Simulation summary

Mg4La2NdAg4 in Immm
functional: DFT (PBEsol)
lattice parameter a: 4.403 angstrom
b-axis lattice constant: 8.034 angstrom
c-axis lattice parameter: 14.97 angstrom
ρ: 5.960 g/cm3
mean nearest-neighbor separation: 2.909 angstrom

Ca₂Cl₆Pb in P3̄1m, biaxial ε_∥ = +0.75%, (0001) plane
functional: HSE06+D3
lattice parameter a: 7.314 angstrom
c-axis lattice parameter: 5.847 angstrom
ρ: 3.066 g/cm3
mean nearest-neighbor separation: 2.781 angstrom
shortest Ca–neighbor distance in the first coordination shell: 2.766 angstrom
distance from calcium to the furthest atom in its first coordination sphere: 2.766 angstrom

IrMo₈Nb₄Rh₃ in Cm
functional: r2SCAN meta-GGA
lattice parameter a: 10.05 angstrom
b-axis lattice constant: 10.02 angstrom
c-axis lattice parameter: 7.076 angstrom
ρ: 10.75 g/cm3
mean nearest-neighbor separation: 2.572 angstrom
cell angle beta (conventional cell): 134.7 °

bcc Sn in Im-3m, at 4.5 GPa
functional: r2SCAN meta-GGA
lattice parameter a: 3.683 angstrom
ρ: 7.893 g/cm3
mean nearest-neighbor separation: 3.189 angstrom
shortest Sn–neighbor distance in the first coordination shell: 3.189 angstrom
distance from tin to the furthest atom in its first coordination sphere: 3.189 angstrom
ΔV/V_0: -7.050 %
experimental value: Sn (white, tetragonal, I41/amd) at ambient pressure: density 7.31 g/cm³ (298 K)

UPSe in P4/nmm, +0.8% uniaxial strain along [001]
functional: DFT (PBEsol)
lattice parameter a: 3.818 angstrom
c-axis lattice parameter: 8.157 angstrom
ρ: 9.720 g/cm3
mean nearest-neighbor separation: 2.790 angstrom
shortest U–neighbor distance in the first coordination shell: 2.836 angstrom
distance from uranium to the furthest atom in its first coordination sphere: 3.062 angstrom
experimental value: unstrained UPSe (P4/nmm): a = 3.951, c = 8.185 Å (X-ray powder diffraction)

CoGe₂NiSi₂ in R3m
functional: r2SCAN meta-GGA
lattice parameter a: 3.865 angstrom
c-axis lattice parameter: 19.12 angstrom
ρ: 6.426 g/cm3
mean nearest-neighbor separation: 2.314 angstrom
shortest Si–neighbor distance in the first coordination shell: 2.250 angstrom
distance from silicon to the furthest atom in its first coordination sphere: 2.374 angstrom

ordered W₀.₅Mo₀.₅AsBr in P3m1, biaxial ε_∥ = -2%, (0001) plane
functional: r²SCAN+D3(BJ)
lattice parameter a: 3.214 angstrom
c-axis lattice parameter: 13.31 angstrom
ρ: 8.218 g/cm3
mean nearest-neighbor separation: 2.556 angstrom
shortest Mo–neighbor distance in the first coordination shell: 2.543 angstrom
distance from molybdenum to the furthest atom in its first coordination sphere: 2.579 angstrom

MnSi₂V₅ in P4̄m2, -0.75% axial strain in the [001] direction
functional: r2SCAN meta-GGA
lattice parameter a: 4.621 angstrom
c-axis lattice parameter: 4.599 angstrom
ρ: 6.184 g/cm3
mean nearest-neighbor separation: 2.369 angstrom
shortest Mn–neighbor distance in the first coordination shell: 2.300 angstrom
distance from manganese to the furthest atom in its first coordination sphere: 2.828 angstrom

Au₃Pt₂ in R3̄m, under 4 GPa pressure
functional: r2SCAN meta-GGA
lattice parameter a: 2.827 angstrom
c-axis lattice parameter: 35.22 angstrom
ρ: 20.06 g/cm3
mean nearest-neighbor separation: 2.827 angstrom
shortest Au–neighbor distance in the first coordination shell: 2.827 angstrom
distance from gold to the furthest atom in its first coordination sphere: 2.902 angstrom

C₇Si₆Sn in Imm2
functional: HSE06 hybrid DFT
lattice parameter a: 3.134 angstrom
b-axis lattice constant: 22.03 angstrom
c-axis lattice parameter: 4.437 angstrom
ρ: 4.024 g/cm3
mean nearest-neighbor separation: 1.895 angstrom

Na₅NpO₆ in C2/m, biaxial ε_∥ = +0.75%, (100) plane
functional: r2SCAN meta-GGA
lattice parameter a: 5.769 angstrom
b-axis lattice constant: 10.01 angstrom
c-axis lattice parameter: 5.755 angstrom
ρ: 4.778 g/cm3
mean nearest-neighbor separation: 2.167 angstrom
shortest O–neighbor distance in the first coordination shell: 1.997 angstrom
experimental value: Na5NpO6 (C2/m): a = 5.829, b = 9.996, c = 5.758 Å (298 K, powder X-ray diffraction, on the paper's own axes)

As₄Ca₂In₂Sr in P1̄, ordered C2/m structure
functional: DFT (PBEsol)
lattice parameter a: 4.254 angstrom
b-axis lattice constant: 7.422 angstrom
c-axis lattice parameter: 8.692 angstrom
ρ: 4.541 g/cm3
mean nearest-neighbor separation: 2.732 angstrom